First-principles data

Crystal, Space group, Case, Theory, Remark, Result, lab value
orthorhombic Cs2MgSn3Se8, "P2_12_12_1, no. 19", -, B3LYP, it relaxed far from the starting structure, calculated minimum direct band gap 2.73 eV, band gap = 1.92 eV (orthorhombic)
cubic Laves phase ZrFe2, -, -, vdW-DF3-opt2, -, elastic constant C33 236 GPa; elastic constant C44 81.1 GPa; elastic constant C66 81.1 GPa, -
rhombohedral CsIO3, "R3m, no. 160", -, rVV10, -, atomic volume 20.2 Å3/atom, "volume = 20.37 Å³/atom (296 K, diffraction)"
zircon-type GdVO4, -, -, r2SCANh, -, calculated band gap 4.29 eV, -
monoclinic ZnWO4, -, -, LDA, -, bulk modulus B 178 GPa, "bulk modulus = 145 GPa (wolframite, powder, high-pressure x-ray diffraction)"
cubic YPtSb, "F-43m, no. 216", structure relaxed at the r²SCAN level, PBE0, -, calculated band gap 1.38 eV, band gap = 0.16 eV (high-temperature resistivity)
monoclinic LaPO4, "P2_1/c, no. 14", -, r2SCAN+D4, -, ε(0) 11.8, "static permittivity = 10.4 (polycrystal, microwave resonance)"
monoclinic CsBi4Te6, "C2/m, no. 12", -, vdW-DF3-opt2, -, E_f -0.36 eV/atom, -
Ba3Zr2S7, P42/mnm, -, MS2, -, calculated band gap 1.09 eV, "band gap = 1.28 eV (single crystal, 295 K, photoluminescence peak)"
Yb2CdS4 thiospinel, -, -, HSE06, -, unit-cell edge length a 11.123 Å, a = 11.04 Å (spinel)
monoclinic Gd(NO3)(OH)2, "P2_1, no. 4", -, PBE0, -, E_f -1.53 eV/atom, -
anosovite-type Ta3N5, -, -, LAK, without LO-TO splitting, maximum zone-center phonon frequency (no LO-TO splitting) 897 cm^-1, "Ta3N5 (orthorhombic Ta3N5, Cmcm): highest zone-centre phonon = 910 cm⁻¹ (film, 300 K, Raman spectroscopy)"
rhombohedral KBO2, "R-3c, no. 167", -, LDA, -, atomic volume 13.1 Å3/atom, volume = 14.37 Å³/atom (diffraction)
columbite CoNb2O6, -, -, PBE, -, unit-cell edge length a 14.206 Å; unit cell dimension b 5.777 Å; c lattice constant 5.058 Å, "a = 14.148, b = 5.712, c = 5.045 Å (diffraction, on the paper's own axes)"
KOH, P21/c, -, "PET-OMat (a learned potential that was trained on PBE), at its own relaxed structure and not DFT's", -, E_f -1.33 eV/atom, KOH (P21/m): formation enthalpy = -425.85 kJ/mol (298 K)
cubic Fe2GeO4, "Fd-3m, no. 227", -, vdW-DF3-opt2, -, unit-cell edge length a 8.388 Å, "a = 8.411 Å (spinel, normal spinel)"
wolframite-type MgMoO4, -, -, BLYP, -, "unit-cell edge length a 4.763 Å; unit cell dimension b 5.839 Å; c lattice constant 4.974 Å; ∠(a, c) 90.12 degrees", -
monoclinic Pb2O3, "P2_1/c, no. 14", -, HSE06, -, atomic volume 15.6 Å3/atom, volume = 15.28 Å³/atom (diffraction)
hexagonal Cs2W3O9(TeO3), "P6_3, no. 173", -, r2SCANh, -, atomic volume 16.2 Å3/atom, "volume = 16.03 Å³/atom (296 K, diffraction)"
RhAs3, Im-3, -, r²SCAN, -, atomic volume 19.2 Å3/atom, volume = 18.86 Å³/atom (diffraction)
cubic perovskite CsSnCl3, -, -, r²SCAN, -, cohesive energy 3.20 eV/atom, -
full-Heusler Ru2MnSi, -, -, r2SCAN+D3, in its own antiferromagnetic order, magnetic moment 0.00 μB/atom, -
BaPd(IO3)4, P1, -, r2SCAN0, -, "unit-cell edge length a 5.807 Å; unit cell dimension b 7.332 Å; c lattice constant 8.089 Å; unit cell angle ∠(b, c) 105.29 degrees; ∠(a, c) 94.38 degrees; interaxial angle gamma 112.51 degrees", -
monoclinic CuP2, "P2_1/c, no. 14", -, B3LYP, -, atomic volume 17.2 Å3/atom, volume = 16.14 Å³/atom (diffraction)